DFT results

Q: What does rev-vdW-DF2 give for Sn$_3$HgCs$_2$Se$_8$ (P2$_1$2$_1$2$_1$, orthorhombic)?
A: The calculated minimum vertical gap between the valence and conduction bands is 0.83 eV.
Experiment gives Sn3HgCs2Se8 (P212121) a band gap of 1.96 eV (orthorhombic).

Q: What does CAM-B3LYP give for KH$_3$Se$_2$O$_6$ (Pbcn, orthorhombic) (based on the r²SCAN-rVV10 crystal structure)?
A: The calculated minimum vertical gap between the valence and conduction bands is 9.27 eV.
In the lab, it shows an optical gap of 4.9 eV (single crystal, 298 K, approximate value, optical absorption edge).

Task: estimate the r²SCAN+rVV10, corrected for spin-orbit coupling result for cubic PbCsCl$_3$ (Pm-3m, cubic).
Answer: calculated minimum vertical gap between the valence and conduction bands 1.04 eV

Q: What does HSE06+D3 give for EuSe$_2$ (I4/mcm, tetragonal)?
A: The calculated minimum vertical gap between the valence and conduction bands is 1.44 eV.

Q: What does B3LYP give for BaPdI$_4$O$_{12}$ (P1, triclinic)?
A: The calculated minimum vertical gap between the valence and conduction bands is 4.12 eV.
In the lab, it shows a band gap of 1.97 eV (UV-vis diffuse reflectance).

Q: What does RPBE give for TmFeO3 (Pnma) (remark: 4f levels left out)?
A: The calculated minimum vertical gap between the valence and conduction bands is 0.73 eV.

Task: estimate the PBE0 result for B$_4$C (Cm, monoclinic).
Answer: calculated minimum vertical gap between the valence and conduction bands 4.86 eV
When B4C (rhombohedral, R-3m) is measured, the band gap is 2.1 eV (298 K, listed as direct).

Task: estimate the HSEsol result for double perovskite NbAlSr$_2$O$_6$.
Answer: calculated minimum vertical gap between the valence and conduction bands 4.61 eV

Q: What does HSE06, corrected for spin-orbit coupling give for KAg2SbS3 (P-1)?
A: The calculated minimum vertical gap between the valence and conduction bands is 2.67 eV.

Q: What does revPBE give for AlH3 (R-3c)?
A: The calculated minimum vertical gap between the valence and conduction bands is 1.94 eV.
In experiments on it, the optical gap is 3.72 eV (powder, UV-vis diffuse reflectance absorption edge).

Task: estimate the HSE result for α-MgH$_2$ (structure relaxed at the r²SCAN level).
Answer: calculated minimum vertical gap between the valence and conduction bands 5.79 eV

Task: estimate the r²SCANh result for layered LiCoO2 (R-3m).
Answer: calculated minimum vertical gap between the valence and conduction bands 3.50 eV